First-principles data

Task: estimate the PBEsol result for monoclinic HfZrGe₂O₈ (Cm, monoclinic).
Answer: incompressibility 181 GPa

Task: estimate the GFN1-xTB (tight binding) result for monoclinic WMoS₂Se₂ (Pm, monoclinic).
Answer: incompressibility 54 GPa

Q: What does PBE+D3(BJ) give for 1T-ZrSe₂ (with the lattice vectors of SnSe₂)?
A: The incompressibility is 29 GPa.

Task: estimate the MACE-MPA-0 (machine-learned potential) result for cuprite-structure Ag₂O.
Answer: incompressibility 61 GPa

Task: estimate the PET-OMat-S (machine-learned potential) result for cubic LiCo₃C (Pm3̄m, cubic).
Answer: incompressibility 168 GPa

In experiments on Pd (Fm-3m), the bulk modulus is 187 GPa (fcc, 298 K, annealed).
Q: What does MS2 give for face-centered cubic Pd?
A: The incompressibility is 202 GPa.

Q: What does PET-OMAD-S (machine-learned potential) give for monoclinic WSnSi (Cm, monoclinic)?
A: The incompressibility is 173 GPa.

Task: estimate the SevenNet-0 (machine-learned potential) result for tetragonal RbNi₂As₂ (I4/mmm, tetragonal) (remark: doubtful: it relaxed to a cell whose proportions differ from the given one's by over 8%).
Answer: incompressibility 44 GPa

Task: estimate the vdW-DF-cx result for cubic BaPbNb₂O₆ (Fm3̄m, cubic).
Answer: incompressibility 188 GPa

Q: What does PET-OMAD-S+D3(BJ) (machine-learned potential) give for rhombohedral Al₄As₃Sb (R3m, rhombohedral)?
A: The incompressibility is 66 GPa.

Q: What does PBEsol give for trigonal BeCdZnSe₃ (P3m1, trigonal)?
A: The incompressibility is 62 GPa.

Q: What does rev-vdW-DF2 give for Sn4Si3C (Pm)?
A: The incompressibility is 51 GPa.

When ScN (Fm-3m) is measured, the bulk modulus is 221 GPa (powder, synchrotron XRD in a diamond anvil cell to 53.9 GPa).
Q: What does r2SCAN give for cubic ScN (Fm3̄m, cubic)?
A: The incompressibility is 214 GPa.

Q: What does SevenNet-l3i5+D3(BJ) (machine-learned potential) give for orthorhombic K₂Au₂GeSe₄ (Fddd, orthorhombic)?
A: The incompressibility is 22 GPa.

As measured, Ti (P63/mmc) has a bulk modulus of 105.1 GPa (300 K).
Task: estimate the PET-OMat-S (machine-learned potential) result for Ti (Fm-3m).
Answer: incompressibility 85 GPa

Q: What does GFN1-xTB (tight binding) give for hexagonal WZrS₄ (P6̄m2, hexagonal) (remark: doubtful: it relaxed to a cell whose proportions differ from the given one's by over 8%)?
A: The incompressibility is 58 GPa.